At the r2SCANh level, InHf₂NbO₈ (space group P2, monoclinic) shows a calculated energy band gap of 4.52 eV. At the DFT-r2SCAN level, Li2MgPb5 (space group C2/m) shows a net magnetic moment μ of 0.00 μB/atom. According to DFT-HSE06, La₂AgIn₃ (space group P3m1, trigonal) has a calculated energy band gap of 0.00 eV. At the DD-RSH-CAM level, MgBe₃SiC₃ (space group P2₁/m, monoclinic) shows a calculated DD-RSH-CAM E_g(min. direct) − E_g(fundamental) of 0.34 eV. At the DFT-PBE level, Li₂MnGe (space group P4/nmm, tetragonal) shows a heat of formation of -0.25 eV/atom. According to r2SCAN+U, NiVO₃ (space group Cc, monoclinic) has a heat of formation of -1.94 eV/atom. At the diffusion Monte Carlo on cohesion (with LDA's fixed nodes) level, NaLaMgTeO₆ (space group P2₁/m, monoclinic) shows a DMC atomization energy per atom of 4.78 eV/atom. According to DFT-r2SCAN, KFeO₂ (space group R3̄m, rhombohedral) has a calculated energy band gap of 1.52 eV. Measurements on AlH3 (R-3c) find an optical gap of 3.72 eV (powder, UV-vis diffuse reflectance absorption edge). According to DFT-HSE06, α-alane (AlH₃) has a calculated energy band gap of 3.46 eV. At the DFT-r2SCAN level, Cs2Ni(PO4)(OH) (space group P21/m) shows a density of 4.47 g/cm³, a decomposition energy ΔE_d (compound minus competing phases) of 36 meV per atom and a cohesive energy of the solid of 4.53 eV/atom. According to r2SCAN+D4, NH₃SO₂ (space group C2, monoclinic) has a density of 1.91 g/cm³ and a decomposition energy ΔE_d (compound minus competing phases) of 141 meV per atom. At the DFT-r2SCAN level, Ta₅W₅Ge₂C₈ (space group R3m, rhombohedral) shows a volume of 11.9 Å^3/atom. When RuSe2 (Pa-3) is measured, the volume is 17.42 Å³/atom (diffraction). At the DFT-r2SCAN level, RuSe₂ (space group Pnnm, orthorhombic) shows a volume of 18.4 Å^3/atom. Experiment gives Pb3O2(TeO3) (cubic) a density of 6.65 g/cm³ (powder, calculated from X-ray cell). At the DFT-PBE level, Pb3O2(TeO3) (space group Cmc21) shows a density of 6.60 g/cm³, a decomposition energy ΔE_d (compound minus competing phases) of 40 meV per atom and a cohesive energy of the solid of 4.05 eV/atom. At the r2SCAN+rVV10 level, Ag₆V₂O₇ (space group R3̄, rhombohedral) shows a calculated energy band gap of 0.88 eV. According to DFT-r2SCAN, Rb₃CuCl₅ (space group C2/c, monoclinic) has a heat of formation of -1.72 eV/atom. At the r2SCAN+rVV10 level, K₃TaMn₂As₄ (space group Cm, monoclinic) shows a heat of formation of -0.56 eV/atom. At the r2SCAN+U level, La2ThI2Br5 (space group I4/mmm) shows a density of 5.92 g/cm³ and a N(E_F) of 0.482 per eV per atom. At the DFT-r2SCAN level, HfFe₆Ga₆ (space group Immm, orthorhombic) shows a maximum on-site magnetic moment of 2.91 μ_B, a saturation magnetisation μ_0M_s of 0.93 T, an absolute DOS spin polarization at E_F of 19 % and an energy by which FM order is favored over the best competing order of 22 meV per magnetic atom. According to DFT-r2SCAN, Zr₂Cu₃Al₃ (space group Im3̄m, cubic) has a volume of 16.0 Å^3/atom. Measurements on Fe3O4 (Fd-3m) find a volume of 10.57 Å³/atom (293 K, diffraction). According to r2SCAN+U, Fe₃O₄ (space group Cm, monoclinic) has a volume of 10.7 Å^3/atom. At the r2SCAN+rVV10 level, Zr₅RuSb₃ (space group P6₃/mcm, hexagonal) shows a density of 8.07 g/cm³, a decomposition energy ΔE_d (compound minus competing phases) of 84 meV per atom, a cohesive energy of the solid of 5.74 eV/atom and a N(E_F) of 0.94 per eV per atom. At the DFT-r2SCAN level, MgAu₂Pb (space group P6₃/mmc, hexagonal) shows a volume of 21.5 Å^3/atom. According to r2SCAN+U, BaCo₂O₄ (space group I4̄, tetragonal) has a heat of formation of -1.63 eV/atom.